Cu2WS2Se2 (Fmm2), at 2 GPa; PBE+D3(BJ); volume: 20.4 Å³/atom
RbCoW2O8 (C2/m); PBE+U; volume: 18.8 Å³/atom
tetragonal ordered Sc₀.₅Ga₀.₅N (P4/mmm, #123); LDA; volume: 10.2 Å³/atom
TmNiBi (F-43m); PET-OMat-S (machine-learned potential); volume: 22.1 Å³/atom
cubic ordered Ge₀.₅Sn₂.₅N₄ (F4̄3m, #216); PET-OMat-S (machine-learned potential); volume: 13.1 Å³/atom
rhombohedral AgLaO₂ (R3̄m, #166), at p = 10 GPa; PET-OMat-S (machine-learned potential); volume: 18.0 Å³/atom
trigonal ordered InP₀.₅Sb₀.₅ (P3m1, #156); PBE+D3(BJ); volume: 29.8 Å³/atom
trigonal Cl₆HfPt (P312, #149), at p = 3 GPa; LDA; volume: 20.0 Å³/atom
monoclinic MoSi₆W₂ (C2/m, #12), (010) biaxial strain, ε = -1%; PBEsol; volume: 13.1 Å³/atom
tetragonal Mn₂Si₂Sm (I4/mmm, #139); PET-OMat-S (machine-learned potential); volume: 16.1 Å³/atom
hexagonal Co₆Ge₆Zr (P6/mmm, #191), (0001) biaxial strain, ε = -1.5%; LDA; volume: 12.3 Å³/atom; vs lab value: unstrained Co6Ge6Zr (P6/mmm): volume = 13.32 Å³/atom (diffraction)
hexagonal NbS₄Sb (P6̄m2, #187); PBE+D3(BJ); volume: 20.2 Å³/atom
tetragonal FMnSbSr (P4/nmm, #129), (001) biaxial strain, ε = -0.75%; r2SCAN; volume: 22.0 Å³/atom
trigonal CTiW (P3m1, #156); PET-MAD-S 1.6 (machine-learned potential); volume: 12.4 Å³/atom
trigonal CdPb₂SeTe₂ (P3m1, #156); PBE; volume: 41.2 Å³/atom
tetragonal Cl₆K₂PbSn (P4/mmm, #123); PBEsol; volume: 33.9 Å³/atom
alpha-Ta2C (P-3m1), +2% biaxial strain in the (0001) plane; MS2; volume: 14.0 Å³/atom; vs lab value: unstrained Ta2C (P-3m1): volume = 13.77 Å³/atom (293 K, diffraction)
Ti2CN (P-3m1); r2SCAN; volume: 9.8 Å³/atom
orthorhombic Ga₂KSb₂Y (Pmm2, #25), at p = 4.5 GPa; PBE; volume: 25.8 Å³/atom
tetragonal Al₂CoRu (P4/mmm, #123); LAK; volume: 12.7 Å³/atom
cubic CuRh (Pm3̄m, #221), at p = 12 GPa; PW91; volume: 12.5 Å³/atom
L12 scandium trialuminide, at p = 12 GPa; PBE; volume: 15.5 Å³/atom
PdNiSi2 (Pmm2); PBE; volume: 13.2 Å³/atom
GeBi3SbTe7 (P3m1), -4.5% biaxial strain in the (0001) plane; rev-vdW-DF2; volume: 31.6 Å³/atom